DFT results

tetragonal VBO$_4$ (space group I-4, no. 82) / r²SCAN+rVV10 / mean atomic volume: 13.3 Å³/atom
orthorhombic CaHfO$_3$ (space group Pnma, no. 62) / r²SCAN+rVV10 / mean atomic volume: 12.6 Å³/atom
Li4Ca3O5 (space group R-3m) / r2SCAN meta-GGA / mean atomic volume: 11.0 Å³/atom
tetragonal Cr$_2$MnRu$_3$Ge$_2$ (space group P-4m2, no. 115) / DFT (PBEsol) / mean atomic volume: 12.6 Å³/atom
hexagonal LaIr$_3$B$_2$ (space group P6/mmm, no. 191) / r2SCAN meta-GGA / mean atomic volume: 13.9 Å³/atom [measured: volume = 13.82 Å³/atom (diffraction)]
tetragonal RbIn(OH)$_4$ (space group I-4, no. 82) / r2SCAN meta-GGA / mean atomic volume: 12.9 Å³/atom
orthorhombic Sr$_2$ScRh$_3$ (space group Immm, no. 71) / r2SCAN meta-GGA / mean atomic volume: 23.5 Å³/atom
cubic Ac$_4$Rh$_6$Pd$_7$ (space group Im-3m, no. 229) / r2SCAN meta-GGA / mean atomic volume: 19.5 Å³/atom
BaRh2B2H (space group I4mm) / r2SCAN meta-GGA / mean atomic volume: 14.4 Å³/atom
monoclinic Ca$_4$PtO$_6$ (space group C2/m, no. 12) / r2SCAN meta-GGA / mean atomic volume: 13.7 Å³/atom [measured: Ca4PtO6 (R-3c): volume = 12.87 Å³/atom (296 K, diffraction)]
orthorhombic Y$_4$Ni$_4$I (space group Immm, no. 71) / r²SCAN+rVV10 / mean atomic volume: 21.1 Å³/atom
RbYZnTe3 (space group Pnma) / r²SCAN+rVV10 / mean atomic volume: 34.9 Å³/atom
hexagonal RbAuTe (space group P6$_3$/mmc, no. 194) / DFT (PBE) / mean atomic volume: 35.2 Å³/atom [measured: volume = 32.81 Å³/atom (diffraction)]
B2 VRu (space group Pm-3m) / r²SCAN+rVV10 / mean atomic volume: 13.3 Å³/atom [measured: volume = 13.50 Å³/atom (diffraction)]
alpha-B / r2SCAN meta-GGA / mean atomic volume: 7.2 Å³/atom [measured: volume = 7.32 Å³/atom (diffraction)]
orthorhombic V$_3$AlN (space group Cmcm, no. 63) / r2SCAN meta-GGA / mean atomic volume: 11.9 Å³/atom